formula; space group; system; theory; atomic volume [Å3/atom]; lab value
AgZn2Ga; No. 160; -; r²SCAN+SOC; 15.8; -
PbBeZn2S4; No. 156; -; LDA; 20.0; -
In6NP4As; No. 146; -; HSE06; 24.0; -
BiGaSe2Te; No. 11; 3 GPa; rVV10; 26.9; -
GeO2; No. 87; -; SOGGA; 11.4; GeO2 (P42/mnm): volume 9.20 Å³/atom (diffraction)
LaNiPdAs2; No. 119; -; MACE-MPA-0 (machine-learned potential); 18.6; -
monteponite (CdO); -; -; SevenNet-0 (machine-learned potential); 13.7; volume 12.95 Å³/atom (diffraction)
BaAg2SnS4; I222; -3.6% uniaxial strain along [010]; MACE-MPA-0 (machine-learned potential); 25.6; unstrained BaAg2SnS4 (I222): volume 24.78 Å³/atom (diffraction)
HfTiNb8; Cmmm; +4.5% biaxial strain in the (010) plane; PBEsol; 18.2; -
InGa5B2Sb8; No. 160; -; MACE-MPA-0+D3(BJ) (machine-learned potential); 26.6; -
Mg2Pb3S5; No. 166; -1% axial strain in the [1-100] direction; MACE-MPA-0 (machine-learned potential); 23.2; -
MgSnS3; No. 148; -; rVV10; 21.8; -